DFT results

ordered Sn0.25Ge0.625Si0.125 (I-42m, tetragonal), +2% biaxial strain in the (001) plane | B3PW91 | theoretical lowest direct bandgap 0.437 eV
ordered GaP0.8As0.2 (I-4, tetragonal) | PBEsol | bulk modulus B 82 GPa
HfNbO4 (P-4m2, tetragonal), +1% uniaxial strain along [001] | PET-OMat-S (machine-learned potential) | E_strained − E_unstrained 0.759 meV per atom | uniaxial stress (+ tensile, − compressive) 2.163 GPa
NiCoAl2 (P4/mmm), on the lattice of RuCoAl2 | PBEsol | electronic DOS in a window of about ±0.2 eV centered on the Fermi energy 0.515 states/eV per atom | avg. Fermi velocity v_F 4.312 10⁵ m/s | degree of spin polarisation around E_F 9.97 % | largest atomic spin magnetic moment 0.498 Bohr magnetons
SnSi3C2Ge2 (Pm, monoclinic), +2.4% shear strain between [001] and [010] | LDA (remark: doubtful: the k-mesh, or the interpolation on it, may be too coarse) | electronic DOS in a window of about ±0.2 eV centered on the Fermi energy 0.229 states/eV per atom
Cu3Au-type MnNi3, -2.25% biaxial strain in the (001) plane | MEAM (force field) | V/N 11 Å^3/atom; vs experimental value: unstrained MnNi3 (Pm-3m): volume 11.60 Å³/atom (diffraction)
Ti2N2O (Cmc2_1, orthorhombic), -1% uniaxial strain along [001] | PBE | E_strained − E_unstrained 0.508 meV per atom | uniaxial stress (+ tensile, − compressive) -0.923 GPa
Cs2Se3 (Cmc2_1, orthorhombic) | PBE | theoretical lowest direct bandgap 0.872 eV
LaYO3 (P-3m1, trigonal), +1.5% biaxial strain in the (0001) plane | PBE0@PBE | theoretical band gap 6.4 eV
ordered ZrSe1.5S0.5 (Cm, monoclinic) | LDA (remark: doubtful: the gap is so narrow that the bands may be crossed or inverted) | theoretical lowest direct bandgap 0.151 eV
Cs3Cl2Br (P-3m1, trigonal) | GW (G0W0 from PBE) | theoretical lowest direct bandgap 7.133 eV
MoTe2, free-standing 2D crystal | PBE0@PBE | CBM depth below vacuum 3.0 eV